Simulation summary

At the r2SCAN meta-GGA level, SrNi₅ (Cmcm) shows a cell volume per atom of 15.1 Å³ per atom. As measured, SrY2S4 (orthorhombic, Pnma) has a band gap of 3.1 eV. At the HSE06 hybrid DFT level, SrY₂S₄ (C2/m) shows a calculated band gap of 3.17 eV. According to r2SCAN+rVV10, Sr2SnC3 (P21/m) has a calculated density of 4.02 g/cm^3, a decomposition energy ΔEd (compound minus competing phases) of 39 meV/atom, a cohesive energy (E_coh) of 5.43 eV per atom and a D(EF) of 0.19 per eV per atom. According to r2SCAN+rVV10, BaFe₂GeSe₆ (P42₁2) has a calculated density of 4.58 g/cm^3, a decomposition energy ΔEd (compound minus competing phases) of 24 meV/atom and a cohesive energy (E_coh) of 4.01 eV per atom. According to r2SCAN meta-GGA, Cu₂Au₄O₃ (C2) has a formation energy from the elements of -0.34 eV per atom. According to HSE06 hybrid DFT, magnesium pyroborate (Mg₂B₂O₅) (P-1) has a calculated Eg (direct) of 7.30 eV. At the r2SCAN+U+rVV10 level, CuSi₂O₅ (C2/m) shows a formation energy from the elements of -2.46 eV per atom. According to r2SCAN meta-GGA, SrSc2O2 (P4/nmm) has a calculated density of 3.42 g/cm^3, a decomposition energy ΔEd (compound minus competing phases) of 69 meV/atom, a cohesive energy (E_coh) of 5.61 eV per atom and a D(EF) of 0.43 per eV per atom. At the r2SCAN+U level, CaSmNiFeO₆ (R3) (remark: 4f moments left out) shows a maximum local moment m_max of 3.21 Bohr magnetons, a saturation magnetisation μ_0M_s of 0.54 T, an absolute spin polarisation at the Fermi level of 100 % and an E(lowest non-FM order) − E(FM) of 28 meV per magnetic atom. Measurements on La2NiMnO6 (P21/c) find a saturation moment per atom of 0.42 μB (polycrystal, magnetization at 5 K). Measurements on La2NiMnO6 (double perovskite) find an ordered moment of 3 μB (ceramic, for Mn, neutron diffraction). According to r2SCAN+U, La2NiMnO6 (C2) has a maximum local moment m_max of 2.61 Bohr magnetons, a saturation magnetisation μ_0M_s of 0.00 T and an E(lowest non-FM order) − E(FM) of -34 meV per magnetic atom. According to r2SCAN+U, Mg₉Mn₆V₅O₂₀ (I-4m2) has an energy gain ΔE of the spin-spiral (SS) state vs. the lowest collinear state of 1.4 meV per magnetic atom, a spin rotation per unit length along the spiral propagation direction of 194 ° per nm and a spin-spiral wavelength λ of 19 Å. At the r2SCAN+rVV10 level, ZnHfRuO₆ (P2₁2₁2₁) shows a maximum local moment m_max of 1.04 Bohr magnetons, a saturation magnetisation μ_0M_s of 0.23 T, an absolute spin polarisation at the Fermi level of 100 % and an E(lowest non-FM order) − E(FM) of 7 meV per magnetic atom. According to r2SCAN meta-GGA, ScNiSi (P-62m) has a calculated density of 4.99 g/cm^3, a cohesive energy (E_coh) of 5.29 eV per atom and a D(EF) of 0.472 per eV per atom. At the r2SCAN+U level, Cu₂FeSc₄AlO₁₀ (P-6m2) shows an energy gain ΔE of the spin-spiral (SS) state vs. the lowest collinear state of 15.7 meV per magnetic atom, a spin rotation per unit length along the spiral propagation direction of 739 ° per nm, a spin-spiral wavelength λ of 5 Å and a deviation from collinearity of the nearest mutually rotated spins in the spin spiral of 60 °. At the r2SCAN+rVV10 level, K₂Hg₃Sn₂ (R-3m) shows a calculated density of 6.38 g/cm^3, a decomposition energy ΔEd (compound minus competing phases) of 151 meV/atom, a cohesive energy (E_coh) of 1.70 eV per atom and a D(EF) of 0.27 per eV per atom. According to r2SCAN+U+rVV10, Tl2TiO5 (Pnma) has a calculated density of 8.39 g/cm^3 and a decomposition energy ΔEd (compound minus competing phases) of 80 meV/atom.